Simulation summary

compound & space group & system & method & remark & average volume per atom [Å³/atom] & observed \\
\hline
BCuTi & P$\bar{3}$m1 & -3% biaxial strain in the (0001) plane & r2SCAN meta-GGA & - & 11.2 & - \\
CNaP & Cm & at 0.5 GPa & DFT-LDA & - & 19.1 & - \\
BePSbSn & Cc & - & HISS & - & 23.2 & - \\
Ag$_{2}$RbSe$_{2}$Tl & P$\bar{3}$m1 & - & GAM & - & 31.7 & - \\
TaZn$_{7}$ & Fm$\bar{3}$m & - & r2SCAN meta-GGA & - & 14.8 & - \\
GeSSe & P63mc & - & rev-vdW-DF2 & - & 21.4 & - \\
C12H12Br2Cl2AuN2 & P-1 & +1.2% uniaxial strain along [100] & rVV10 & - & 12.3 & - \\
Ag$_{2}$Cu$_{4}$Ir & Imm2 & - & DFT (PBEsol) & - & 13.4 & - \\
BRu$_{6}$ScTi & I$\bar{4}$m2 & - & SevenNet-0 (machine-learned potential) & - & 14.3 & - \\
C$_{22}$H$_{12}$S$_{4}$ & P$\bar{1}$ & - & r2SCAN+rVV10 & doubtful: the cell isn't fully relaxed & 10.7 & volume = 10.92 Å³/atom (93 K, diffraction) \\
SZr & P4/nmm & -1% uniaxial strain along [100] & vdW-DF3-opt1 & - & 17.6 & unstrained SZr (P4/nmm): volume = 19.88 Å³/atom (diffraction) \\
CO$_{3}$Pb & Pmmn & - & PET-OMat-S (machine-learned potential) & - & 13.4 & CO3Pb (Pnma): volume = 13.50 Å³/atom (diffraction) \\
As$_{2}$La$_{2}$O$_{2}$TiZn & P$\bar{4}$m2 & +0.75% uniaxial strain along [100] & DFT (PBEsol) & - & 18.6 & - \\
Cs2Ag2ZrSe4 & C222 & C222 order with 100% unlike pairs & HSE06 hybrid DFT & - & 32.9 & - \\
Ge$_{2}$SbScTe$_{5}$ & P3m1 & -1% biaxial strain in the (0001) plane & r2SCAN+rVV10 & - & 28.7 & - \\
BiCeTe & P4/nmm & - & MACE-MPA-0 (machine-learned potential) & - & 31.7 & - \\